Calculated properties

formula	space group	system	experiment	theory	volume [Å³/atom]
Al2 Co2 Ni1	R3m, rhombohedral	-	-	r²SCAN	11.6
CoPtPdCu	F-43m	-	-	EAM (force field)	12.7
Te2 Ti1	P6$_{3}$mc, hexagonal	-	Te2 Ti1 (P-3m1): volume 26.76 Å³/atom (diffraction)	rev-vdW-DF2	27.0
Hf2Sn3S4Se6	P3m1	-	-	r2SCAN+D3(BJ)	24.6
Al1 B1 N2	P$\bar{4}$m2, tetragonal	-	-	LDA	7.9
O6 W1 Y2	C2/m, monoclinic	-	O6 W1 Y2 (P212121): volume 12.98 Å³/atom (diffraction)	r²SCAN	13.1
La1 Na1 O6 Zr2	R3, rhombohedral	-	-	HSE	13.5
Au1 P2 U1	I4/mmm, tetragonal	-	-	GGA-PBEsol	17.0
Cl1 Cu1 I1	P$\bar{1}$, triclinic	P-1 order with 62% unlike pairs	-	GGA-PBEsol	27.2
Pd6PbSb	Cm	-	-	MACE-MPA-0 (machine-learned potential)	17.2
Pt1 S1	P4$_{2}$/mmc, tetragonal	-1.5% biaxial strain in the (001) plane	unstrained Pt1 S1 (P42/mmc): volume 18.36 Å³/atom (diffraction)	PET-OMAD-S (machine-learned potential)	18.0
Al3 As4 In3 Sb2	Cm, monoclinic	-	-	PET-OMAD-S (machine-learned potential)	27.5